1T-hafnium disulphide [P$\bar{3}$m1] by DFT (LDA) -> shear modulus (Hill average) 33.01 GPa, Young's modulus (Hill average) 79.43 GPa, elastic constant C11 159.3 GPa, elastic constant C12 31.34 GPa, elastic constant C13 9.40 GPa
cubic perovskite sodium magnesium fluoride by DFT-r2SCAN -> volume 11.8 Å³ per atom [lab value: NaMgF3 (Pnma): volume = 11.15 Å³/atom (25 K, diffraction)]
MgTiS$_{3}$ [P4mm] by PBE0 -> calculated smallest direct gap 3.310 eV
SnC (tin carbide) [P3m1] by rSCAN (remark: doubtful: it includes the strain energy of another functional's geometry) -> formation energy 0.77 eV per atom
Ba$_{2}$YInSe$_{5}$ [Cmc2$_{1}$], +1% biaxial strain in the (001) plane by DFT-PBEsol -> mean electron effective mass 0.20 electron masses
CdH$_{2}$O$_{2}$, isolated sheet by rSCAN -> electron affinity 1.84 eV
HfZrMo$_{4}$N$_{6}$ [R3], +1.6% biaxial strain in the (0001) plane by rSCAN -> density of states within about 0.4 eV of the Fermi level 0.445 states/eV per atom
BaZrTe$_{6}$ [Amm2] by PBE+D3(BJ) -> volume 30.4 Å³ per atom